compound, space group, system, observed, method, remark, volume [Å³/atom]
A15 V3Pt, Pm-3n, at 3 GPa, V3Pt (Pm-3n) at ambient pressure: volume = 13.89 Å³/atom (diffraction), SevenNet-l3i5 (machine-learned potential), -, 13.8
Zr2Ru3NiSi2Ge, "Amm2, orthorhombic", -, -, r²SCAN, -, 15.1
tellurium (Te), "P4_1, tetragonal", -, Te (P3121): volume = 34.00 Å³/atom (diffraction), MACE-MPA-0+D3(BJ) (machine-learned potential), doubtful, 32.9
In2NAs, "R3m, rhombohedral", -, -, vdW-DF-cx, -, 21.9
NaNdSe2, "R-3m, rhombohedral", -, -, r²SCAN, -, 27.3
tetrafluorogermane (GeF4), "I-43m, cubic", at a pressure of 2 GPa, GeF4 (I-43m) at ambient pressure: volume = 16.50 Å³/atom (diffraction), rev-vdW-DF2, doubtful: two programs disagree under rev-vdW-DF2, 14.0
Al7Sb5As2, "R3m, rhombohedral", at a pressure of 4.5 GPa, -, GGA-PBEsol, -, 25.7
TiTaFeRh, "F-43m, cubic", -, -, MACE-MPA-0 (machine-learned potential), -, 14.9
ordered Sn0.5Si0.5O2, "P321, trigonal", -, -, MACE-MPA-0+D3(BJ) (machine-learned potential), -, 19.4
dicobalt boride (Co2B), "I4/mcm, tetragonal", -, volume = 8.85 Å³/atom (diffraction), GGA-PBEsol, -, 8.4
ZnGa2AsPO7, "R3, rhombohedral", -, -, HSE, -, 13.6
Nb2Ru, P-3m1, -, -, PET-OMat-S (machine-learned potential), -, 16.7
HfWAg, P4/nmm, -, -, r2SCAN+SOC, -, 17.9
Bi2S2Te, I4/mmm, -, -, r2SCAN+D4, -, 27.4
CClP, "I4mm, tetragonal", at a pressure of 1.5 GPa, -, HSE06+D3, -, 27.3
LuGa3C3, "Cc, monoclinic", -, -, GGA-PBEsol, -, 13.0
PtNi7, "P-6m2, hexagonal", uniaxial strain ε = +1% along [11-20], -, HSE, doubtful: the cell isn't fully relaxed, 12.3
ordered Ta0.5Nb0.5Pd3, "P-6m2, hexagonal", biaxially strained by -1% in the (11-20) plane, -, GGA-PBEsol, -, 14.8
TaPt6Pb, "Amm2, orthorhombic", biaxially strained by -1% in the (100) plane, -, GGA-PBEsol, -, 16.1
YTaN2O, P21/c, -, -, MACE-MPA-0 (machine-learned potential), -, 12.8
AsOF, "P2_1, monoclinic", initialized in the P21 phase, -, SevenNet-0+D3(BJ) (machine-learned potential), -, 16.9
BaBiAlS4, "C2/m, monoclinic", -, -, r²SCAN, -, 29.4
BeCd3S2Se2, "R3m, rhombohedral", -, -, PET-OMat-S (machine-learned potential), -, 24.8
TiMo3S4Se4, "P3m1, trigonal", -, -, r2SCAN+D3(BJ), -, 19.5